Computed values

At the DFT (PBEsol) level, GeSi3 in No. 115 (remark: without LO-TO splitting) shows a highest zone-center phonon of 486 cm⁻¹. Experimentally, Si0.75Ge0.25 (diamond-type random alloy, Fd-3m) has a highest zone-centre phonon of 502 cm⁻¹ (film, 300 K, Raman scattering).
At the DFT (PBEsol) level, Sc5Al3N8 in No. 12 shows a volume of 10.2 Å³ per atom.
According to HSE06 hybrid DFT, 1T-platinum(IV) sulfide (in the PtSe2 lattice) has a theoretical smallest direct gap of 1.123 eV.
At the vdW-DF-C09 level, wurtzite silicon carbide (B4-type starting model) shows a volume of 10.6 Å³ per atom. As measured, it has a volume of 10.34 Å³/atom (diffraction).
At the r2SCAN meta-GGA level, ZrMoSiGe in Pmmm (at 12 GPa) shows a density of states within about 0.2 eV of the Fermi level of 0.483 states/eV per atom and a mean Fermi velocity of 6.104 10⁵ m/s.
According to MACE-MPA-0 (machine-learned potential), AuIn3Sn4 in No. 12 has a volume of 28.6 Å³ per atom.
According to PET-OMat-S (machine-learned potential), Pb4SeSTe2 in P4/mmm has a formation energy of -0.43 eV per atom.
According to DFT (PBEsol), HfTi4N5 in No. 87 has a volume of 9.8 Å³ per atom.
According to PET-OMat-S (machine-learned potential), LiYSi2O6 in No. 123 (external pressure of 4 GPa) has a bulk modulus of 243 GPa.
At the PBE0@PBE level, elpasolite cesium silver antimony chloride (-3% strain applied along the [001] axis) shows a theoretical band gap of 2.87 eV.
At the DFT (PBEsol) level, Ti3W3Ir2 in Pmm2 (+2.4% biaxial strain in the (001) plane) shows a density of states within about 0.2 eV of the Fermi level of 0.648 states/eV per atom, an energy relative to the unstrained cell of 28.14 meV/atom and a mean in-plane stress, positive in tension of 12.02 GPa.
According to DFT (PBEsol), a free-standing 2D crystal of Cd2SSe has a lowest optical phonon at the zone centre (negative if imaginary) of 53.83 cm⁻¹.